Calculated properties

When RhCuAl4 [I422] (+3.6% uniaxial strain along [001]) is calculated with PBEsol, the mean transverse strain is -0.949 %.
We ran PBE+D3(BJ) on Bi2Sb2Se3Te3 [R3m] (+2% uniaxial strain along [11-20], other dimensions held) and found that its calculated smallest direct gap is 0.207 eV.
When BiSb3SeTe5 [R3m, no. 160] (-3% uniaxial strain parallel to [1-100]) is calculated with PBE+D3(BJ), the lattice constant a is 4.176 Å, the lattice constant c is 59.87 Å, the density is 6.980 g/cm³, the mean distance to the nearest neighbour is 2.987 Å, the shortest distance from Sb to its first shell of neighbours is 2.807 Å and the longest distance from Sb to its first shell of neighbours is 3.163 Å.
We ran PET-OMat-S (machine-learned potential) on TaN [P6_3/mmc, no. 194] and found that its formation energy is -0.96 eV per atom. In the lab, TaN (phase not stated) shows a formation enthalpy of -58.2 kcal/mol (298 K).
When AsPN2Cl4 [Cm, no. 8] is calculated with PET-MAD-S 1.6+D3(BJ) (machine-learned potential), the volume is 23.5 Å³ per atom.
We ran PBEsol on Sc3RuIr2P3 [Amm2, no. 38] (biaxially strained by -1% in the (010) plane) and found that its lattice constant a is 3.757 Å, its lattice constant b is 11.08 Å, its lattice constant c is 6.291 Å, its density is 9.048 g/cm³, its mean distance to the nearest neighbour is 2.494 Å and its shortest distance from P to its first shell of neighbours is 2.389 Å.
We ran PBEsol on half-Heusler TiCoSb [F-43m] (+1.2% uniaxial strain along [110]) (remark: without LO-TO splitting) and found that its highest zone-center phonon frequency is 264 cm⁻¹. Experiment gives unstrained TiCoSb (half-Heusler, F-43m) a highest zone-centre phonon of 264 cm⁻¹ (300 K, Raman spectroscopy).
When Au9InSnSb [P4mm, no. 99] is calculated with r²SCAN (remark: doubtful: it includes the strain energy of another functional's geometry), the formation energy is 0.02 eV per atom.
When zinc-blende BeS [F-43m, no. 216] (-3% uniaxial strain parallel to [001]) is calculated with PBEsol+D3(BJ)-ATM (remark: without LO-TO splitting), the highest zone-center phonon frequency is 605 cm⁻¹.
We ran MACE-MPA-0+D3(BJ) (machine-learned potential) on H2TeO4 [P2_12_12_1, no. 19] (ε_biax = -2.25% in the (001) plane, all other strains zero) and found that its energy relative to the unstrained cell is 2.200 meV/atom and its mean in-plane stress, positive in tension is -1.328 GPa.
We ran WC on LiCaAlP2 [Pmmm, no. 47] (biaxially strained by -2.25% in the (001) plane) and found that its density of states within about 0.2 eV of the Fermi level is 0.489 states/eV per atom.
We ran EAM (force field) on Fe [Fm-3m, no. 225] and found that its shear modulus (Hill average) is 12.36 GPa, its Young's modulus (Hill average) is 34.35 GPa, its elastic constant C11 is 68.82 GPa, its elastic constant C12 is 43.07 GPa, its elastic constant C44 is 12.03 GPa and its Poisson's ratio (Hill average) is 0.389. As measured, Fe (Im-3m) has a shear modulus of 81.4 GPa (293 K), a Young's modulus of 197 GPa (298 K) and a Poisson's ratio of 0.3 (298 K).
We ran r²SCAN on TiTa2W2C5 [Imm2] and found that its density is 13.06 g/cm³, its mean distance to the nearest neighbour is 2.186 Å, its lattice constant a is 3.109 Å, its lattice constant b is 4.392 Å, its lattice constant c is 15.59 Å and its mean distance from the Ti site to its 6 nearest neighbours is 2.191 Å.
When Na2HCl [R-3m] is calculated with PBEsol, the calculated band gap is 3.90 eV.
When ζ-FeZn13 (ε_biax = +1.5% in the (001) plane, all other strains zero) is calculated with AM05, the density of states within about 0.4 eV of the Fermi level is 0.283 states/eV per atom.
When Mg2ZnO3 [P-3m1] (+1% uniaxial strain along [0001]) is calculated with PBE, the hole mass (harmonic mean over directions) is 1.080 m_e, the energy relative to the unstrained cell is 0.796 meV/atom and the uniaxial stress, positive in tension is 2.841 GPa.
When cubic perovskite CsHgCl3 is calculated with PBE, the formation energy is -1.19 eV per atom.
We ran PET-OMat-S+D3(BJ) (machine-learned potential) on 2H-ScCuO2 [P6_3/mmc, no. 194] (biaxially strained by +1.2% in the (10-10) plane) (remark: without LO-TO splitting) and found that its highest zone-center phonon frequency is 712 cm⁻¹.
We ran PBEsol on ordered GeS0.5Se1.5 [C2, no. 5] (biaxially strained by -1.2% in the (001) plane) and found that its calculated band gap is 1.41 eV.
We ran PBEsol on orthorhombic TiNiSi (ε_biax = -1.5% in the (010) plane, all other strains zero) and found that its density of states within about 0.4 eV of the Fermi level is 0.518 states/eV per atom, its energy relative to the unstrained cell is 8.462 meV/atom and its mean in-plane stress, positive in tension is -6.942 GPa.
We ran PET-OMat-S+D3(BJ) (machine-learned potential) on ordered GaP0.5As0.5 [P3m1, no. 156] (same cell size and shape as In2PAs) and found that its elastic constant C44 is 29.72 GPa, its Poisson's ratio (Hill average) is -0.046, its longitudinal speed of sound in a polycrystal is 4.062 km/s, its transverse speed of sound in a polycrystal is 2.935 km/s and its elastic Debye temperature is 314.6 K.
We ran LDA on ordered CdTe0.75Se0.25 [P-43m, no. 215] (biaxially strained by -3% in the (111) plane) and found that its lowest optical phonon at the zone centre (negative if imaginary) is 28.55 cm⁻¹.
When Sn7Ge3Si2 [P3m1] (-1.6% uniaxial strain along [1-100]) is calculated with PBE, the energy relative to the unstrained cell is 0.825 meV/atom and the uniaxial stress, positive in tension is -0.740 GPa.
We ran PBE+D3(BJ) on zinc-blende CdSe [F-43m, no. 216] and found that its calculated band gap is 0.57 eV. In the lab, it shows a band gap of 1.7 eV (zincblende, 300 K).